{"compound": "ilmenite-type ZnSiO3", "space_group": "R-3, no. 148", "method": "HSE06", "calculated band gap Eg [eV]": 6.0}
{"compound": "Mg2RuZn", "space_group": "Fm-3m, no. 225", "method": "r2SCAN", "calculated band gap Eg [eV]": 0.0}
{"compound": "Bi2SeS2", "space_group": "R-3m, no. 166", "method": "r²SCAN+D4", "calculated band gap Eg [eV]": 1.1}
{"compound": "K3CuMo2O8", "space_group": "C2/c", "method": "HSE06", "calculated band gap Eg [eV]": 3.3}
{"compound": "BePdS2", "space_group": "P-4m2", "method": "HSE06", "calculated band gap Eg [eV]": 1.4}
{"compound": "CdZnGe2O6", "space_group": "R-3", "method": "HSE06", "calculated band gap Eg [eV]": 3.9}
{"compound": "KNaAsP2", "space_group": "Fmmm, no. 69", "method": "r²SCAN+rVV10", "calculated band gap Eg [eV]": 0.5}
{"compound": "Pb5Al2Te8", "space_group": "P-3m1", "method": "r²SCAN+rVV10", "calculated band gap Eg [eV]": 0.1}
{"compound": "VSb2", "space_group": "I4/mcm, no. 140", "method": "r²SCAN+D4", "calculated band gap Eg [eV]": 0.0}
{"compound": "PdNb2Se5", "space_group": "C2/m, no. 12", "method": "r²SCAN+rVV10", "calculated band gap Eg [eV]": 0.0, "measured": "band gap 0 eV (a metal, no gap)"}
{"compound": "KLiZnS2", "space_group": "I-4m2", "method": "DD-r²SCANH with spin-orbit coupling", "calculated band gap Eg [eV]": 4.7}
{"compound": "TlPbAcCl6", "space_group": "Imm2, no. 44", "method": "HSE06", "calculated band gap Eg [eV]": 4.5}
{"compound": "MgAl2Si2", "space_group": "I-42d, no. 122", "method": "HSE06", "calculated band gap Eg [eV]": 0.3}
{"compound": "KGe2N3", "space_group": "Cmc21, no. 36", "method": "HSE06", "calculated band gap Eg [eV]": 3.3}
{"compound": "KH2Cl3", "space_group": "P21, no. 4", "method": "HSE06", "calculated band gap Eg [eV]": 7.0}
{"compound": "cotunnite-type PbBr2", "space_group": "Pnma", "system": "start: r²SCAN", "method": "GW (G₀W₀@r²SCAN)", "calculated band gap Eg [eV]": 4.7, "measured": "band gap 4.1 eV (8 K, two-photon excitation spectroscopy)"}
{"compound": "Ba2PdH6", "space_group": "Fmmm, no. 69", "method": "r2SCAN", "calculated band gap Eg [eV]": 2.1}
{"compound": "LaCuZnSb2", "space_group": "P3m1, no. 156", "method": "HSE06", "calculated band gap Eg [eV]": 0.0}
{"compound": "LuGaGe", "space_group": "Cmcm, no. 63", "method": "r2SCAN", "calculated band gap Eg [eV]": 0.0}
{"compound": "CaCuZnP2", "space_group": "P3m1, no. 156", "method": "r2SCAN", "calculated band gap Eg [eV]": 0.0}
{"compound": "BaThP2", "space_group": "R-3m, no. 166", "method": "HSE06", "calculated band gap Eg [eV]": 0.8}
{"compound": "Li2PdCl6", "space_group": "P-31m, no. 162", "method": "DD-r²SCANH with spin-orbit coupling", "calculated band gap Eg [eV]": 2.2}
{"compound": "LiInH4", "space_group": "I41/a, no. 88", "method": "an optimally tuned hybrid with spin-orbit coupling", "calculated band gap Eg [eV]": 4.9}
{"compound": "GaOCl", "space_group": "Pca21, no. 29", "method": "HSE06", "calculated band gap Eg [eV]": 4.4}
{"compound": "Ba2AuSb", "space_group": "Fm-3m", "method": "DD-r²SCANH with spin-orbit coupling", "calculated band gap Eg [eV]": 1.1}
{"compound": "Rb3AuPb4", "space_group": "P-4m2, no. 115", "method": "HSE06", "calculated band gap Eg [eV]": 0.0}
{"compound": "CsTaO3", "space_group": "P4/nmm", "method": "r2SCAN", "calculated band gap Eg [eV]": 2.6}
{"compound": "NaCuSe", "space_group": "P4/nmm, no. 129", "method": "HSE06", "calculated band gap Eg [eV]": 1.2}
{"compound": "RaSn(BO3)2", "space_group": "R-3, no. 148", "method": "r²SCAN+rVV10", "calculated band gap Eg [eV]": 4.4}
{"compound": "LiBa2CuH6", "space_group": "P4/mmm, no. 123", "method": "HSE06", "calculated band gap Eg [eV]": 1.8}
{"compound": "rhombohedral KNbO3", "space_group": "R3m, no. 160", "method": "HSE06", "calculated band gap Eg [eV]": 3.7}
{"compound": "SrPb3Te2I4", "space_group": "P-3m1, no. 164", "method": "HSE06", "calculated band gap Eg [eV]": 1.7}